rSCAN predicts that W2NbGeSi5 in I4mm has a V/N of 14 Å^3/atom. PBEsol gives Ta in Im-3m, #229 (at 1.5 GPa) a V/N of 18 Å^3/atom. Experiment gives Ta (Im-3m) at ambient pressure a volume of 18.06 Å³/atom (diffraction). PBEsol gives ordered Sc0.5Al0.5N in C2/m, #12 (-3% uniaxial strain along [001], other dimensions held) an E(ε) − E(0) of 12.71 meV per atom and a σ (uniaxial, tension positive) of -14.24 GPa. HSE06 gives ordered Mg0.5Cd0.25Zn0.25O in P4/mmm, #123 (+1.5% biaxial strain in the (001) plane) a calculated energy band gap of 1.6 eV. PBEsol gives Co4GeSi in Pmc21 (spins ferromagnetic) a lattice parameter a of 3.726 Å, a b of 7.078 Å, a lattice parameter c of 4.896 Å, a crystallographic density Dx of 8.654 g cm⁻³ and an average nearest-neighbor distance ⟨dNN⟩ of 2.312 Å. PBE gives SrNi5 in P6/mmm a magnetization M of 0.3 μB per atom. PET-MAD-S 1.6 (machine-learned potential) gives ordered Hf0.25Ti0.75Si in Pm, #6 (-4.5% biaxial strain in the (001) plane) a V/N of 15 Å^3/atom. PBEsol gives Ga in I-43d a V/N of 18 Å^3/atom. When Ga (Cmcm) is measured, the volume is 18.63 Å³/atom (220 K, diffraction). PBE0@PBE gives zinc blende AlAs (+1.6% biaxial strain in the (110) plane, other dimensions held) a calculated energy band gap of 2.7 eV. Experimentally, unstrained AlAs (F-43m) has a band gap of 2.16 eV. LDA gives Fe3Co in P4/mmm, #123 a magnetization M of 2.2 μB per atom. When Fe0.75Co0.25 (alloy, Im-3m) is measured, the saturation moment per atom is 2.45 μB (magnetization). GFN1-xTB (tight binding) predicts that HfSi4C5 in Cm, #8 (remark: doubtful) has a direction-averaged hole mass mh (harmonic mean) of 3.599 mₑ. optB88-vdW gives WS3 in Pm-3m (-1.2% biaxial strain in the (111) plane) a calculated energy band gap of 0.0 eV. r2SCAN gives TiVC2 in P4/mmm, #123 (remark: doubtful: it includes the strain energy of another functional's geometry) a heat of formation of -0.8 eV atom⁻¹. PBE predicts that a nanosheet of AlVSe4 (remark: doubtful: it includes the strain energy of another functional's geometry) has a heat of formation of -0.6 eV atom⁻¹. PBE predicts that Ba2HfVO6 in P4/mmm, #123 has a density of states N(E) averaged over approximately EF ± 0.2 eV of 0.297 states/eV per atom, a near-EF spin polarization of 94.26 % and a largest on-site spin moment of 0.963 μB. PBE gives ordered Ta0.5Nb1.5Se3 in Pm, #6 (+1% biaxial strain in the (001) plane) a V/N of 21 Å^3/atom. PET-OMAD-S+D3(BJ) (machine-learned potential) gives Hg4GeS6 in Cc, #9 (+1.5% biaxial strain in the (001) plane, other dimensions held) an E(ε) − E(0) of 3.028 meV per atom and a mean biaxial stress (tension positive) of 1.405 GPa. PBE+D3(BJ) gives ordered In0.5Ga0.5Se in R3m, #160 (+2% biaxial strain in the (0001) plane, other dimensions held) a lowest q = 0 optical phonon frequency ν_opt (minus sign if imaginary) of 45.88 cm⁻¹. PET-OMat-S (machine-learned potential) gives BAlSb2 in R3m, #160 a VRH shear modulus G of 36.68 GPa, an isotropic Young's modulus in the Voigt–Reuss–Hill (VRH) scheme of 91.83 GPa, an elastic tensor component C11 of 102.4 GPa, an elastic tensor component C12 of 32.63 GPa, an elastic tensor component C13 of 35.91 GPa and an elastic tensor component C33 of 150.1 GPa. LDA predicts that Ni6GeSi2 in P-62m, #189 has a V/N of 11 Å^3/atom. LDA gives wurtzite SiGe in P63mc (-2.4% uniaxial strain along [11-20]) (remark: without LO-TO splitting) a highest optical phonon frequency at Γ of 422 cm⁻¹. In the lab, Si0.5Ge0.5 (diamond-type random alloy, Fd-3m) shows a highest zone-centre phonon of 490 cm⁻¹ (film, 300 K, Raman scattering). PBE+D3(BJ) gives SnTiS4 in P3m1, #156 (on the lattice of SnGeS4) an effective mass of electrons of 0.81 mₑ. r²SCAN+D4 predicts that Li2BaSi4 in Ima2, #46 has a heat of formation of -0.2 eV atom⁻¹. r2SCAN predicts that CoAu2Cu in C2/m, #12 has a magnetization M of 0.5 μB per atom.